Calculated properties

| Compound | Space group | System | Method | Remark | Result | measured |
|---|---|---|---|---|---|---|
| Ag2InSbSe4 | Cmme | - | DFT-LDA | - | calculated bandgap energy 0.0 eV | - |
| TaZr4W5 | P4/mmm | - | DFT (PBEsol) | - | lowest Γ-point phonon frequency excluding acoustic modes (imaginary reported as negative) 34.79 cm-1 | - |
| pyrite iridium dioxide | - | 20 GPa | rSCAN | - | V/N 9 Å^3/atom | IrO2 (P42/mnm) at ambient pressure: volume = 10.68 Å³/atom (diffraction) |
| Na3Ba3As2Bi | P-62m | at 1.5 GPa | DFT (PBEsol) | - | directionally averaged hole effective mass (harmonic mean) 0.217 m₀ | - |
| BaPbSnBiO6 | F-43m | - | r2SCAN-L | - | V/N 15 Å^3/atom | - |
| Nb3IrNi3Si5 | R3m | - | DFT (PBEsol) | - | density of states within about 0.4 eV of the Fermi energy 0.456 states/eV per atom | - |
| Y2CoMnCSi2 | Cm | uniaxial [001] strain of -2% | r2SCAN meta-GGA | - | V/N 15 Å^3/atom | - |
| Co4CuIn3 | P4/mmm | - | r2SCAN+rVV10 | - | magnetic moment 0.6 μB per atom | - |
| Mo4Ru3Al | Pmmm | - | r2SCAN meta-GGA | - | V/N 15 Å^3/atom | - |
| orthorhombic CsPbBr3 | Pnma | -0.8% uniaxial strain along [010] | MGGAC | - | optical transition energy (median) 7.143 eV | - |
| WPd2Se6 | C2/m | - | r2SCAN+rVV10 | - | mean bond length between the W site and its 6 nearest neighbours 2.527 Å | - |
| Nb4Cu3 | I4/mmm | - | PET-OMAD-S (machine-learned potential) | - | c11 238.2 GPa; c12 117.7 GPa; c13 131.4 GPa; c33 222.8 GPa; c44 69.16 GPa | - |
| MgZnSn2P4O16 | C2/m | +3% biaxial strain in (001), no Poisson relaxation | MACE-MPA-0 (machine-learned potential) | - | total energy per atom referenced to zero strain 17.20 meV/atom; average of the two in-plane principal stresses (tension taken as positive) 7.061 GPa | - |
| MoIr3 | P63/mmc | -1.5% biaxial strain in the (0001) plane | r2SCAN meta-GGA | doubtful: the average over energy may be far from the value at the Fermi level itself, and can even change the other way | density of states within about 0.2 eV of the Fermi energy 0.562 states/eV per atom | - |
| MgHg2Zn2Te5 | Imm2 | - | SevenNet-0+D3(BJ) (machine-learned potential) | - | E_f -0.4 eV per atom | - |
| V2CrRuN4 | P3m1 | - | SevenNet-0 (machine-learned potential) | - | E_f -0.5 eV per atom | - |
| Ti5MoCo4 | P4/mmm | - | EAM (force field) | - | VRH shear modulus G 44.90 GPa; aggregate Young's modulus Y (VRH) 121.2 GPa; c11 155.8 GPa; c12 123.8 GPa; c13 123.6 GPa; c33 155.7 GPa | - |
| RuIrCo | Pmm2 | - | DFT (PBEsol) | - | density of states within about 0.2 eV of the Fermi energy 1.290 states/eV per atom; spin polarization near the Fermi level 2.83 %; maximum spin magnetic moment on a single atom 0.753 μ_B | - |
| CdCrRh4Ga2 | P4/mmm | - | HSE06 hybrid DFT | - | calculated bandgap energy 0.0 eV | - |
| RhCu4Al5 | C2/m | +3% (010) biaxial strain | DFT (PBEsol) | - | density of states within about 0.2 eV of the Fermi energy 0.291 states/eV per atom; total energy per atom referenced to zero strain 19.44 meV/atom; average of the two in-plane principal stresses (tension taken as positive) 6.873 GPa | - |
| Ni3Pt4Cu | P4/mmm | - | DFT-LDA | - | V/N 13 Å^3/atom | - |
| SrHOF | P63mc | +1.5% shear strain between [1-100] and [11-20] | revM06 | - | calculated minimum direct band gap 8.218 eV | - |
| LiScNiSi | F-43m | - | r2SCAN meta-GGA | - | K0 118 GPa | - |
| 4H-tin(IV) sulfide | - | uniaxially strained by +2% along [11-20], zero transverse strain | mTASK | - | calculated bandgap energy 2.4 eV | unstrained SnS2 (4-layer polytype, P63mc): band gap = 2.22 eV (optical absorption) |